{"compound": "FeThC2", "space_group": "Amm2, no. 38", "method": "r2SCAN", "magnetic moment [μB per atom]": 0.00}
{"compound": "Ca2H2S3", "space_group": "P-3m1, no. 164", "method": "PBEsol", "formation energy from the elements [eV/atom]": -1.27}
{"compound": "MoNa2O4", "space_group": "Cmcm, no. 63", "method": "DD-r²SCANH with spin-orbit coupling", "calculated band gap E_g [eV]": 8.13, "measured": "MoNa2O4 (Fd-3m): optical gap 4.57 eV (absorption edge from [F(R)hv]^2 plot, UV-Vis diffuse reflectance)"}
{"compound": "AlGd", "space_group": "Cmcm, no. 63", "method": "r2SCAN", "calculated band gap E_g [eV]": 0.00}
{"compound": "SnGaBaF7", "space_group": "P-1, no. 2", "method": "r2SCAN", "magnetic moment [μB per atom]": 0.00}
{"compound": "ScAu2", "space_group": "I4/mmm", "method": "r²SCAN+rVV10", "ρ_calc [g/cm3]": 13.46, "cohesive energy E_c [eV/atom]": 4.82, "electronic DOS g(E_F) [per eV per atom]": 0.33}
{"compound": "HoSF", "space_group": "P4/nmm", "method": "a learned potential, on slabs that it relaxed and DFT didn't", "area-weighted surface energy of the Wulff shape (MLIP-relaxed slabs, no DFT relaxation) [J/m2]": 0.85, "relative area of the predominant {hkl} family on the equilibrium crystal shape (ECS), from MLIP-optimized slabs without DFT reoptimization [%]": 48, "Wulff shape flatness (MLIP-relaxed slabs, no DFT relaxation)": 1.22, "Wulff shape elongation (MLIP-relaxed slabs, no DFT relaxation)": 1, "sphericity of the equilibrium crystal shape from slabs relaxed with a machine-learning potential rather than DFT": 0.91}
{"compound": "GaN: GaN with 1 O and 3 H added, and 1 Ga and 1 N removed, in charge state +1, structure 4f100c", "method": "r2SCAN", "energy change from the start [eV]": -0.87}
{"compound": "BiBO3", "space_group": "P21/c, no. 14", "method": "r2SCAN", "atomic volume [Å^3/atom]": 13.1, "measured": "volume 13.07 Å³/atom (diffraction)"}
{"compound": "Sn2Au10Ba5Rb3", "space_group": "R-3m, no. 166", "method": "PBE", "magnetic moment [μB per atom]": 0.00}
{"compound": "MgCu2-type Al2La", "method": "r2SCAN", "formation energy from the elements [eV/atom]": -0.54, "measured": "formation enthalpy -36 kcal/mol (298 K)"}
{"compound": "NC–Si–Si–F dimer with S inserted into the dimer bond (−2% applied strain)", "method": "PBE", "sum of the strain and steric energies [eV per dimer]": 0.86}
{"compound": "as-grown Ge:Ga (Ga concentration 10^20.3 cm⁻³, growth at 700 °C)", "method": "r²SCAN", "remark": "in holes, at the solubility limit", "log10 of the doping limit in cm⁻³": 20.82}
{"compound": "Ni3Mg4Si4", "space_group": "Pm, no. 6", "method": "r2SCAN", "ρ_calc [g/cm3]": 3.81, "cohesive energy E_c [eV/atom]": 3.88, "electronic DOS g(E_F) [per eV per atom]": 0.367}
{"compound": "Pt3YGe", "space_group": "P4mm, no. 99", "method": "r2SCAN", "atomic volume [Å^3/atom]": 18.7}
{"compound": "crystal of SnS with sodium doping of 10^18.35 per cm³, thermally annealed at 250 °C following 250 °C growth at anion share 1 under hydrogen at 10^−2 bar", "method": "HSE (33% exact exchange) defect energies in mass action", "remark": "hydrogen from H2 or its compound with the anion, whichever gives it the lower chemical potential; in holes, at the solubility limit", "log10 of the doping limit in cm⁻³": 18.73}
{"compound": "tetragonal WSi2", "space_group": "I4/mmm", "system": "(110) surface", "method": "RPBE", "ΔE_N (RPBE) [eV]": -0.59, "ΔE_O (RPBE) [eV]": -0.65, "DFT-RPBE ΔΔE_ads(N − O) [eV]": 0.06}
{"compound": "Be2PtPd", "space_group": "Fm-3m, no. 225", "method": "PBE", "formation energy from the elements [eV/atom]": -0.68}
{"compound": "Ni5Sc3", "space_group": "Cmmm, no. 65", "method": "r2SCAN", "magnetic moment [μB per atom]": 0.00}
{"compound": "AgLi3Te2", "space_group": "Ia-3, no. 206", "method": "HSE06", "calculated band gap E_g [eV]": 2.64}
{"compound": "CrB-type ScSi", "method": "r2SCAN", "ρ_calc [g/cm3]": 3.35, "energy relative to competing phases [meV/atom]": -78, "cohesive energy E_c [eV/atom]": 5.22, "electronic DOS g(E_F) [per eV per atom]": 0.49, "measured": "density 3.363 g/cm³ (X-ray)"}
{"compound": "CaUO4", "space_group": "R-3m", "system": "(01-12) surface", "method": "r²SCAN+rVV10", "surface energy [J/m2]": 0.92}
{"compound": "HfGeS4", "space_group": "C2/m, no. 12", "method": "HSE06", "calculated smallest valence-to-conduction band separation at the same k-point [eV]": 2.08}
{"compound": "AuErH", "space_group": "R-3m, no. 166", "method": "r2SCAN", "remark": "4f moments left out", "magnetic moment [μB per atom]": 0.00}